| formula | symmetry | experiment | theory | cell volume per atom [Å3/atom] |
|---|---|---|---|---|
| PbSi5C4Ge2 | P3m1 | - | DFT-HSE06 | 14.6 |
| ordered CsSr0.5Ca0.5Cl3 | Fm-3m | - | BEEF-vdW | 35.9 |
| Sr3PBr3 | Pm-3m | - | r2SCAN+D3(BJ)-ATM | 33.5 |
| Zn3In | I4/mmm | - | SOGGA | 16.6 |
| FeGa | P6/mmm | FeGa (R-3m): volume 13.33 Å³/atom (diffraction) | DFT-HSE06 | 15.8 |
| alpha-cristobalite-like carbon dioxide | - | CO2 (Pa-3): volume 14.82 Å³/atom (150 K, diffraction) | DFT-r2SCAN | 7.5 |
| KAg2RhF6 | R-3 | - | DFT-PBEsol | 15.5 |
| ordered CaI1.25Cl0.75 | Cm | - | rVV10 | 35.9 |
| CrIr3 | Pm-3m | - | DFT (LDA) | 13.3 |
| Li3PSe4 (lithium tetraselenophosphate) | I-42m | - | DFT-r2SCAN | 23.0 |
| InAl2As3 | I-4m2 | - | MACE-MPA-0 (machine-learned potential) | 25.3 |
| LiCuGa2Se2S2 | C2 | - | DFT-r2SCAN | 20.6 |
| Ti2IrSi3 | P4/mmm | - | DFT-r2SCAN | 14.0 |
| HgGa4P4Se | R3m | - | PET-MAD-S 1.6 (machine-learned potential) | 21.7 |
| Rh2PtCuAl4 | C222 | - | rVV10 | 14.3 |
| MnGaSi | P4/nmm | - | HISS | 11.7 |